Within PBE, Fe1 O4 Ta1 [P2/c] is found to have a density of 7.45 g/cm^3 and a cohesion energy of 6.40 eV atom⁻¹.

Within PBE, magnesiocoulsonite (MgV2O4) is found to have a magnetic moment of 0.00 Bohr magnetons per atom.

Within r2SCAN+rVV10, squaric acid (C4H2O4) is found to have a density of 2.03 g/cm^3, a formation energy ΔEcp relative to the most competing phases of 303 meV per atom and a cohesion energy of 5.33 eV atom⁻¹.

Within r²SCAN, K1 Mn2 O4 [P2_1/m] is found to have a density of 3.79 g/cm^3, a formation energy ΔEcp relative to the most competing phases of -24 meV per atom and a cohesion energy of 4.75 eV atom⁻¹.

Within r²SCAN, Zr5Sn3S [P63/mcm] is found to have a formation energy of -0.98 eV atom⁻¹.

Be1 Li1 Sb1 [F-43m] was studied in r²SCAN, where its V/N equals 18.3 Å3/atom. In the lab, Be1 Li1 Sb1 (P63mc) shows a volume of 16.78 Å³/atom (diffraction).

Within r²SCAN, Cu2 O2 Sr1 [I4_1/amd] is found to have a formation energy of -1.52 eV atom⁻¹.

Mn3 Rb2 Te4 [Ibam] was studied in PBE, where its V/N equals 33.4 Å3/atom.